- Ca3Si2C2 in Cmmm: hybrid DFT (HSE06) atomic volume 20.6 Å³/atom
- orthorhombic Re2WHfN6 in C2221: DFT (r2SCAN) atomic volume 11.3 Å³/atom
- TiV2O6 in Pmn21: r²SCAN+U atomic volume 10.1 Å³/atom
- rutile-type RuO2: hybrid DFT (HSE06) atomic volume 10.4 Å³/atom; vs measured: volume 10.45 Å³/atom (diffraction)
- Al2S3 in R-3c: hybrid DFT (HSE06) atomic volume 17.1 Å³/atom
- TiTa2O4N2 in P42/mnm: DFT (r2SCAN) atomic volume 11.4 Å³/atom
- orthorhombic Pd2K2RbCsP4 in Amm2: r²SCAN+rVV10 atomic volume 27.0 Å³/atom
- orthorhombic TaMg2LiN3F in Amm2: DFT (r2SCAN) atomic volume 9.8 Å³/atom
- hexagonal BeBaSi in P-6m2: r²SCAN+rVV10 atomic volume 24.0 Å³/atom
- cubic SnIn20Zn3O32 in P-43m: r²SCAN+rVV10 atomic volume 13.6 Å³/atom
- tetragonal Au2CdSiS4 in I-42d: r²SCANh atomic volume 27.3 Å³/atom
- hexagonal RhNdSe in P63/mmc: DFT (r2SCAN) atomic volume 20.8 Å³/atom